Simulation summary

Calculations on ordered V$_3$Te$_{0.5}$Se$_{0.5}$ (space group P3, #143) with MACE-MPA-0 (machine-learned potential) yield a compression modulus of 135 GPa. Calculations on VPt$_2$S$_6$ (space group P$\bar{3}$m1, #164) (P = 4 GPa) with rev-vdW-DF2 yield an electronic density of states near the Fermi level (within about 0.2 eV) of 0.300 states/eV per atom, a spin polarization around the Fermi energy of 67.64 %, a maximum spin magnetic moment on a single atom of 1.244 μ_B, a spin-orbit-induced magnetic anisotropy energy (positive for an easy axis) of 0.018 meV atom⁻¹, a magnetocrystalline anisotropy constant K (K > 0 for an easy axis) of 0.167 MJ/m³ and an atomic orbital magnetic moment (most magnetic element) of -0.027 μ_B. With HSE06+D3, we obtain for β-arsenic telluride a unit cell dimension a of 4.023 Å, a lattice constant c of 29.34 Å, a crystal density of 6.452 g/cc, a nearest-neighbor distance averaged over all atoms of 2.834 Å, a d$_{min}$(Te–first shell) of 2.804 Å and a maximum first-shell Te–neighbour separation r$_{max}$ of 2.956 Å. Measurements on it find a = 4.047, c = 29.492 Å (300 K, powder diffraction). Measurements on As2Te3 (C2/m) find a density of 6 g/cm³ (300 K). Calculations on Sr2Ni6Sn (space group C2/m) (+0.5% uniaxial strain along [100]) with HSE03 yield a calculated E$_g$ of 0.00 eV. Calculations on Cs4Cu2PSb (space group Amm2) with r²SCAN (remark: without LO-TO splitting) yield a highest phonon wavenumber at q = 0 (without LO–TO splitting) of 359 cm⁻¹. With GGA-PBEsol, we obtain for KNaZn$_3$O$_4$ (space group Cm, #8) (biaxial ε$_∥$ = +2.25%, (001) plane) a volume per atom of 13.6 Å³ per atom. Calculations on C$_4$Br$_4$S$_3$ (space group P$\bar{1}$, #2) (P = 2 GPa) with vdW-DF-cx yield a calculated smallest direct gap of 1.386 eV. Calculations on Cu$_3$AsSe$_4$ (space group Amm2, #38) with PET-MAD-S 1.6 (machine-learned potential) yield a ΔE vs. I$\bar{4}$2m order of 59.84 meV atom⁻¹. Calculations on chalcopyrite AgAlSe2 (space group I-42d) (-1.6% uniaxial strain along [110]) with HSE yield a threshold energy for strong absorption (10 per micrometer) of 3.906 eV, a reflectance R at λ = 589 nm of 18.41 %, a refractive index n (λ = 589 nm) of 2.503, an extinction coefficient at 589 nm of 0.000, a refractive index n (λ = 193 nm) of 2.478 and an extinction coefficient at 193 nm of 1.624. Experimentally, unstrained AgAlSe2 (chalcopyrite, I-42d) has a refractive index of 2.47. With GGA-PBEsol, we obtain for AgCu$_3$S$_2$ (space group R$\bar{3}$m, #166) a calculated E$_g$ of 0.00 eV. Calculations on Hf$_3$SSe$_5$ (space group P31m, #157) with MACE-MPA-0+D3(BJ) (machine-learned potential) (remark: without LO-TO splitting) yield a highest phonon wavenumber at q = 0 (without LO–TO splitting) of 288 cm⁻¹. Calculations on CsNa$_2$Bi (space group Fm$\bar{3}$m, #225) with GGA-PBEsol yield a unit cell dimension a of 8.124 Å, a crystal density of 4.804 g/cc and a nearest-neighbor distance averaged over all atoms of 3.518 Å. Calculations on La$_4$NiPdN$_4$ (space group Cmmm, #65) (+3.6% (001) biaxial strain, out-of-plane dimension fixed) with PET-OMat-S (machine-learned potential) yield a strain-induced change in total energy of 33.44 meV atom⁻¹ and an average in-plane stress (tensile positive) of 7.859 GPa. Calculations on Ga2AlAs2P (space group P3m1) with r²SCAN yield a compression modulus of 79 GPa. With GGA-PBEsol, we obtain for Cs$_2$RbIrF$_6$ (space group I4/m, #87) (remark: doubtful) a CBM effective mass of 1.52 m_e. Calculations on Cs4Ag2PBi (space group Amm2) with MS0 yield a CBM effective mass of 0.36 m_e.